Crystal	Symmetry	Case	Method	Remark	Result	experimental value
rhombohedral BaRh₂Sn intermetallic	R3̄m	-	PBEsol	without LO-TO splitting	highest zone-center phonon 217 cm-1	-
cubic TaCoCu₄ intermetallic	F4̄3m	-	PET-OMat-S (machine-learned potential)	-	lowest optical phonon at the zone centre (negative if imaginary) 78.45 cm⁻¹	-
tetragonal LuSb₂O₄Cl	P4/mmm	-	r2SCAN	-	lowest optical phonon at the zone centre (negative if imaginary) 75.05 cm⁻¹; mean lattice thermal conductivity at 300 K 4.293 W/(m K); lattice thermal conductivity across the c axis at 300 K 5.806 W/(m K); lattice thermal conductivity along the c axis at 300 K 1.266 W/(m K); mean lattice thermal conductivity at 300 K with a single isotope of each element 4.310 W/(m K)	-
tetragonal Cs₂GeCl₅Br	I4mm	-	r2SCAN	-	volume 31.6 Å³/atom	-
Al2BP2As	P3m1	+1% biaxial strain in the (0001) plane, other dimensions held	HSE06	-	calculated smallest direct gap 1.952 eV	-
rhombohedral scandium tin oxide ScSnO₂	R3̄m	fixed InSnO₂ cell	rSCAN	-	density of states within about 0.2 eV of the Fermi level 0.106 states/eV per atom	-
rhombohedral barium lanthanum ruthenium oxide Ba₂LaRuO₆	R3̄	+1% strain applied along the [112̄0] axis	PET-OMat-S (machine-learned potential)	not the ground state	volume 16.1 Å³/atom	unstrained Ba2LaRuO6 (P-1): volume = 15.59 Å³/atom (diffraction)
tetragonal scandium gallium aluminum nitride Sc₂GaAlN₄	I4̄	+0.8% (001) biaxial strain	WC	-	calculated band gap 2.69 eV	-
triclinic CdBeGeS₃O	P1	-2% (010) biaxial strain	PBEsol	-	energy relative to the unstrained cell 5.100 meV/atom; mean in-plane stress, positive in tension -2.255 GPa	-
orthorhombic Sr₄SeS₃	Cmmm	-	r2SCAN+rVV10	-	formation energy -2.50 eV/atom	-
monoclinic TlCaSbBr₂Cl₄	C2	+1.5% strain applied along the [001] axis	PBEsol	without LO-TO splitting	highest zone-center phonon 238 cm-1	-
tetragonal Ta₈Al intermetallic	I4/mmm	+1% (001) biaxial strain	r2SCAN	-	lattice constant a 9.776 Å; lattice constant c 3.381 Å; density 15.15 g/cm³; mean distance to the nearest neighbour 2.847 Å; shortest distance from Al to its first shell of neighbours 2.851 Å; longest distance from Al to its first shell of neighbours 2.851 Å	-
Cu2Si	Fm-3m	on the lattice of Cu2Ge	LDA	-	density of states within about 0.2 eV of the Fermi level 0.376 states/eV per atom; mean Fermi velocity 10.54 10⁵ m/s	-
ScInGaAl3P6	P3	-	PBEsol	-	mean electronic relative permittivity 9.482; long-wavelength refractive index (mean over directions) 3.079; birefringence (extraordinary less ordinary index) 0.043	-
rhombohedral lanthanum chromium nickel oxide La₂CrNiO₆	R3̄	-	PBEsol	-	elastic constant C13 129.5 GPa; elastic constant C33 287.9 GPa; elastic constant C44 60.19 GPa; largest spin moment on one atom 1.845 μB; Poisson's ratio (Hill average) 0.356; longitudinal speed of sound in a polycrystal 6.102 km/s	-
orthorhombic WRu intermetallic	Pmma	-	BLYP	-	density of states within about 0.2 eV of the Fermi level 1.044 states/eV per atom; mean Fermi velocity 3.917 10⁵ m/s	-